| Compound | Symmetry | Case | Functional | Remark | Result | expt. |
|---|---|---|---|---|---|---|
| TiSiO<sub>4</sub> (titanium orthosilicate) | No. 216 | - | PBE | - | VRH shear modulus G 26.16 GPa; Young's modulus (Voigt–Reuss–Hill average) 72.80 GPa; elastic stiffness c11 134.8 GPa; elastic stiffness c12 100.4 GPa; elastic stiffness c44 34.64 GPa | - |
| Cs2Se | P63/mmc | at 0.5 GPa | PBE | doubtful | harmonic mean of the directional hole effective masses 0.919 m_e | - |
| Fe<sub>2</sub>CrHf | No. 123 | -3.6% uniaxial strain along [001], other dimensions held | PBEsol | without LO-TO splitting | highest optical phonon frequency at Γ 297 cm^-1 | - |
| SnOS | No. 156 | on the lattice of PtOS | vdW-DF | - | calculated band-gap energy 0.00 eV | - |
| AlBN<sub>2</sub> | No. 115 | +2% biaxial strain in the (110) plane | PBEsol | - | static dielectric constant κ 10.6 | - |
| Zr<sub>3</sub>Sr<sub>2</sub>BaO<sub>9</sub> | No. 123 | - | AM05 | - | average volume per atom 14.3 Å³ per atom | - |
| beta-Y2Si2O7 | C2/m | +1% uniaxial strain along [010] | PBE | - | maximum first-shell Y–neighbour separation r<sub>max</sub> 2.333 Å; ⟨ε<sub>⊥</sub>⟩ -0.323 % | - |
| YFe2 | Fd-3m | - | PBEsol | - | density 7.325 g/cm³; mean nearest-neighbour (NN) spacing 2.669 Å; length of lattice vector a 7.139 Å; ⟨d⟩ from the Y site to its 16 NNs 2.992 Å | a = 7.357 Å (C15 cubic Laves phase, 300 K, powder XRD) |